Calculated properties

PBE run on InAlPAs (space group #25), P = 1 GPa finished: theoretical lowest direct band-gap energy E_dir = 0.998 eV
PBE run on TiCl₃, 2D form finished: work function φ = 5.17 eV
optB86b-vdW run on NbWS₄ (space group #187), +1% biaxial strain parallel to (0001) finished: DOS within ~0.2 eV of EF = 0.438 states/eV per atom
GFN1-xTB (tight binding) run on GeSi3 (space group Pmn21), -1.5% biaxial strain in the (010) plane finished: lowest Γ-point phonon frequency excluding acoustic modes (imaginary reported as negative) = 80.06 cm-1
PBE run on Au3Zn (space group Pm-3m) finished: V/N = 17.1 Å³/atom [experiment: Au3Zn (Cmce): volume 16.26 Å³/atom (diffraction)]
PBEsol run on Fe₂NiB (space group #82), +0.5% biaxial strain parallel to (001) finished: theoretical electronic band gap = 0.00 eV
PET-MAD-S 1.6+D3(BJ) (machine-learned potential) run on W₄S₇Se (space group #6), under uniaxial strain of -0.5% in the [010] direction finished: V/N = 18.3 Å³/atom
PBE run on YNdO₃ (space group #156), P = 2 GPa finished: length of lattice vector a = 3.726 angstrom, unit cell dimension c = 5.959 angstrom, theoretical density = 6.517 g/cc, average distance from each atom to its closest neighbor = 2.315 angstrom, shortest Y–neighbor distance in the first coordination shell = 2.216 angstrom, maximum distance from Y to its first-shell neighbors = 2.277 angstrom
r2SCAN run on HfTiWN₃ (space group #156) finished: DOS within ~0.2 eV of EF = 0.475 states/eV per atom
PBEsol run on Sb₂RuAlO₆ (space group #12), P = 6 GPa (remark: doubtful) finished: maximum atom-resolved spin moment = 0.406 μ_B
PET-OMAD-S (machine-learned potential) run on InGaO₃ (space group #161) finished: lowest Γ-point phonon frequency excluding acoustic modes (imaginary reported as negative) = 133.3 cm-1
MACE-MPA-0 (machine-learned potential) run on CdHg₃Se₂Te₂ (space group #6), -3.6% biaxial strain parallel to (001) finished: total energy per atom referenced to zero strain = 19.72 meV atom⁻¹, mean biaxial stress (tension positive) = -2.638 GPa
PBEsol run on Mg₄PbSiO₈ (space group #216), +3% biaxial strain parallel to (111) finished: total energy per atom referenced to zero strain = 15.37 meV atom⁻¹, mean biaxial stress (tension positive) = 7.553 GPa
PBE run on In₂Al₂BN₅ (space group #160), P = 3 GPa finished: V/N = 11.6 Å³/atom
r2SCAN run on Sr2MgGe2O7 (space group P-421m) finished: V/N = 14.9 Å³/atom
optB86b-vdW+U run on 2H-CuGaO₂ (space group #194) finished: V/N = 11.1 Å³/atom [experiment: CuGaO2 (R-3m): volume 11.32 Å³/atom (diffraction)]
LDA run on CoNiO₂ (space group #166), under uniaxial strain of -0.75% in the [0001] direction finished: magnetic moment per atom = 0.25 μB/atom
MACE-MPA-0 (machine-learned potential) run on AlNbO4 (space group P21) finished: compression modulus = 193 GPa
PBEsol run on Hf₂Li (space group #139) finished: theoretical electronic band gap = 0.00 eV
HSE06 run on double perovskite MgLa₂TiO₆, under uniaxial strain of +3% in the [100] direction finished: theoretical lowest direct band-gap energy E_dir = 4.683 eV
EAM (force field) run on TiAgPt₂ (space group #123) finished: lowest Γ-point phonon frequency excluding acoustic modes (imaginary reported as negative) = 93.85 cm-1
LDA run on HfGe₄SiN₈ (space group #160), under biaxial strain of +1.6% in the (101̄0) plane, other dimensions fixed finished: theoretical lowest direct band-gap energy E_dir = 1.517 eV
PBE run on SnSiGe2O8 (space group P2/m), +1.12% shear strain between [001] and [010] finished: me* = 0.24 mₑ
PBE+D3(BJ) run on MoSSe (space group P3m1) finished: V/N = 18.4 Å³/atom
r2SCAN run on Hg₂SeTe (space group #115) finished: formation energy = -0.21 eV per atom
PBEsol run on anatase TiO₂, -2% biaxial strain parallel to (100) finished: unit cell dimension c = 9.361 angstrom, theoretical density = 3.996 g/cc, average distance from each atom to its closest neighbor = 1.907 angstrom, shortest Ti–neighbor distance in the first coordination shell = 1.894 angstrom, maximum distance from Ti to its first-shell neighbors = 2.002 angstrom, lattice strain perpendicular to the (100) planes = 1.670 % [experiment: unstrained TiO2 (anatase, I41/amd): a = 3.785, c = 9.513 Å (powder, diffraction database), density 3.84 g/cm³ (theoretical density)]
PET-OMat-S (machine-learned potential) run on In₃GaAs₄ (space group #160), constrained to the In₃GaP₄ lattice (remark: without LO-TO splitting) finished: ω_max(Γ) = 272 cm-1
PET-OMat-S (machine-learned potential) run on LuSbAs (space group #5), under uniaxial strain of -1.5% in the [010] direction finished: V/N = 23.9 Å³/atom
WC run on Ag₂Cu₂SeTe (space group #99), constrained to the Na₂Cu₂SeTe lattice finished: DOS within ~0.2 eV of EF = 0.145 states/eV per atom
PBE run on pyrite-type SnO₂ (space group #205), P = 8 GPa finished: V/N = 11.1 Å³/atom [experiment: SnO2 (P42/mnm) at ambient pressure: volume 11.92 Å³/atom (diffraction)]
PBEsol run on Al₂S₃ (space group #9) finished: theoretical density = 2.349 g/cc, average distance from each atom to its closest neighbor = 2.226 angstrom, length of lattice vector a = 11.16 angstrom, b lattice parameter = 6.404 angstrom, unit cell dimension c = 6.975 angstrom, β (conventional cell) = 121.6 degrees [experiment: Al2S3 (hexagonal, P63mc): density 2.37 g/cm³]
PBE+D3(BJ) run on HfVNbS6 (space group P3m1) finished: DOS within ~0.2 eV of EF = 0.385 states/eV per atom, spin polarisation near the Fermi level = 33.68 %, maximum atom-resolved spin moment = 1.081 μ_B